[MACE-MPA-0 (machine-learned potential)] Y2Cu2O5 in C2/m: ΔHf = -2.31 eV/atom [measured: Y2Cu2O5 (Pna21): formation enthalpy -2210 kJ/mol (powder, 298.15 K)]
[HSE06] In2Al2PSb3 in Cm, monoclinic: ΔHf = -0.28 eV/atom
[r2SCAN] BaAl3GaO7 in P6_3, hexagonal: ΔHf = -3.06 eV/atom
[MS1] Sr3SeTeS in C2/m, monoclinic (remark: doubtful: it includes the strain energy of another functional's geometry): ΔHf = -2.08 eV/atom
[r2SCAN+rVV10] Fe2PdAl2B2 in Cmmm (remark: doubtful: it includes the strain energy of another functional's geometry): ΔHf = -0.46 eV/atom
[SevenNet-0 (machine-learned potential)] W2Fe3P in P63/mmc: ΔHf = -0.33 eV/atom
[LDA] Au3InSb2 in I4/mmm, tetragonal (remark: doubtful: it includes the strain energy of another functional's geometry): ΔHf = 0.03 eV/atom
[PBEsol] ordered Ta0.75Nb0.25Ru3 in Im-3m, cubic: ΔHf = -0.17 eV/atom